Calculated properties

BaAgGe (space group P6₃/mmc, no. 194) was studied in DFT (r2SCAN), where its atomic volume equals 28.9 Å³ per atom.

Within DFT (r2SCAN), Sr₂PtZn₃ (space group Fmmm, no. 69) is found to have an atomic volume of 24.1 Å³ per atom.

NiCr2S4 (space group C2/m) was studied in DFT (r2SCAN), where its atomic volume equals 16.1 Å³ per atom.

kesterite Ag₂ZnSnTe₄ was studied in DFT (r2SCAN), where its atomic volume equals 32.2 Å³ per atom.

Ti₂TcCo (space group Fm-3m, no. 225) was studied in DFT (r2SCAN), where its atomic volume equals 13.9 Å³ per atom.

Within DFT (r2SCAN), Mn₂CoGa (space group Imm2, no. 44) is found to have an atomic volume of 13.1 Å³ per atom.

LiY₄Ni₃ (space group I4/mmm, no. 139) was studied in DFT (r2SCAN), where its atomic volume equals 20.1 Å³ per atom.

Sr2PtAs2 (space group C2/m) was studied in DFT (r2SCAN), where its atomic volume equals 25.9 Å³ per atom.

ZnGeAsP (space group I2₁2₁2₁, no. 24) was studied in r²SCANh, where its atomic volume equals 21.1 Å³ per atom.

Bi₂Sn₃Te₆ (space group R-3m, no. 166) was studied in r²SCAN+rVV10, where its atomic volume equals 33.4 Å³ per atom.

CdAl₂O₄ (space group R-3, no. 148) was studied in r²SCAN0, where its atomic volume equals 13.2 Å³ per atom.

Zn2PbGeAs4 (space group I-4) was studied in DFT (r2SCAN), where its atomic volume equals 24.5 Å³ per atom.

Within DFT (r2SCAN), ThOTe (space group P4/nmm) is found to have an atomic volume of 24.4 Å³ per atom. Measurements on it find a volume of 21.47 Å³/atom (diffraction).

Within DFT (r2SCAN), Ruddlesden–Popper Ba₃Sn₂O₇ is found to have an atomic volume of 15.5 Å³ per atom.

TaSbO₄ (space group Pnna, no. 52) was studied in DFT (r2SCAN), where its atomic volume equals 13.7 Å³ per atom. Experimentally, it has a volume of 13.37 Å³/atom (diffraction).

Within r²SCAN+rVV10, Sr₂GeSe₂S₂ (space group Ama2, no. 40) is found to have an atomic volume of 26.7 Å³ per atom.